With PET-OMat-S (machine-learned potential), we obtain for a free-standing 2D crystal of Al5GaTe3Se3 a formation energy of -0.53 eV per atom.
Calculations on orthorhombic Cu3Sn (space group Pmmn) with PBEsol yield a formation energy of 0.02 eV per atom. In the lab, it shows a formation enthalpy of -32.8 kJ/mol, or -0.085 eV/atom (orthorhombic Cu3Ti type).
Calculations on orthorhombic CsAuICl2 (space group Fmmm) with PBEsol yield a formation energy of -1.04 eV per atom.
Calculations on cubic IrSi2 (space group Fm-3m) with vdW-DF-C09 (remark: doubtful: it includes the strain energy of another functional's geometry) yield a formation energy of -0.46 eV per atom.
Calculations on rutile-type PdF2 with PBE yield a formation energy of -1.16 eV per atom. In the lab, it shows a formation enthalpy of -495 kJ/mol (at 298 K, by solution calorimetry).
With PBEsol, we obtain for hexagonal YMn6Sn6 (space group P6/mmm) (remark: doubtful: it includes the strain energy of another functional's geometry) a formation energy of -0.17 eV per atom.
With PBEsol, we obtain for orthorhombic Pt3SiGe (space group Cmcm) a formation energy of -0.58 eV per atom.
Calculations on monoclinic MgBe2PN (space group C2/m) with PBE (remark: doubtful: it includes the strain energy of another functional's geometry) yield a formation energy of -0.56 eV per atom.
With SevenNet-l3i5 (machine-learned potential), we obtain for tetragonal Mg2LiNi3In2 (space group P-4m2) a formation energy of -0.24 eV per atom.
Calculations on ZnCd3O4 (space group P-43m) with MACE-MPA-0+D3(BJ) (machine-learned potential) yield a formation energy of -1.24 eV per atom.
Calculations on geikielite (MgTiO3) with r2SCAN (remark: doubtful: it includes the strain energy of another functional's geometry) yield a formation energy of -3.28 eV per atom. When it is measured, the formation enthalpy is -1571.1 kJ/mol, or -3.2567 eV/atom (298 K).
With optB88-vdW, we obtain for orthorhombic WMoSi4 (space group Cmmm) (remark: doubtful: it includes the strain energy of another functional's geometry) a formation energy of -0.24 eV per atom.